KAgCdS2 [P2/c], neutral Ag-on-Cd antisite, 30-atom cell by HSE06 hybrid DFT → calculated largest gap near EF 1.873 eV, calculated HOMO-LUMO gap 0.743 eV, net μ_spin per cell 1 μ_B, maximum site-projected spin moment 0.204 μ_B [lab value: undoped KAgCdS2 (alloy, P-3m1): band gap = 1.92 eV (diffuse reflectance)]
C40 chromium disilicide, Pb(Si) defect, 1 out of 18 by HSE06 hybrid DFT → calculated largest gap near EF 1.226 eV, calculated HOMO-LUMO gap 1.226 eV [lab value: undoped CrSi2 (P6222): band gap = 0.35 eV]
CoAu5InSn [Pm] by HSE06 hybrid DFT (remark: doubtful: it includes the strain energy of another functional's geometry) → ΔE_mix vs. Pm CoAu5In2 and Pm CoAu5Sn2 -20.88 meV atom⁻¹
Rb2Pt4SeS5 [Cm] by HSE06 hybrid DFT → ΔE_mix vs. R-3m RbPt2Se3 and R-3m RbPt2S3 2.782 meV atom⁻¹
TlHF2 [I4/mcm] by DFT-LDA (remark: doubtful: it includes the strain energy of another functional's geometry) → heat of formation -1.87 eV per atom
Y2Pt3CuGe4 [P-4m2], neutral Ge vacancy (site 1 of 3), 30-atom cell by r2SCAN meta-GGA → mean density of states in a window of roughly ±0.4 eV centred on EF 0.414 states/eV per atom
Hf3S4Te2 [P-3m1] by r2SCAN+D3(BJ) → lattice constant a 3.728 Å, unit cell dimension c 18.69 Å
SnGeSeTe(010) surface [Cc], 12.6-Å-thick slab by N12 → electron affinity χ 3.82 eV
strontium aluminum niobate [Fm-3m], Se(Nb) defect, 1 out of 4 by r2SCAN meta-GGA → energy of substitution 9.92 eV
Zn3Sb2 [P-1], (100) surface, 16.9 Å film by DFT (PBEsol) → electron affinity χ 4.12 eV
Zr3B4 [Immm] by DFT (PBEsol) → mean density of states in a window of roughly ±0.4 eV centred on EF 0.444 states/eV per atom
kesterite-type copper zinc tin selenide, Ir(Sn) defect, doped with 12.5% iridium by DFT-LDA (remark: doubtful) → net μ_spin per cell 0.008 μ_B, maximum site-projected spin moment 0.002 μ_B
Sr3NiIrO6 [R-3c] by HSE06 hybrid DFT → calculated largest gap near EF 1.430 eV, calculated HOMO-LUMO gap 1.410 eV, maximum site-projected spin moment 1.736 μ_B [lab value: ordered moment = 1.5 μB (rhombohedral chain structure (K4CdCl6-type), for Ni, 2 K, neutron powder diffraction)]
SrSnS2(110) surface [Pmn21], 11.7-Å-thick slab by DFT (PBEsol) → ionization potential (IP) 3.20 eV
RuRh2Pd [R-3m] by DFT (PBEsol) → heat of formation 0.02 eV per atom
LaScPd2Ga2(10-10) surface [P-3m1], 7.7-Å-thick slab by r2SCAN meta-GGA → work function 3.69 eV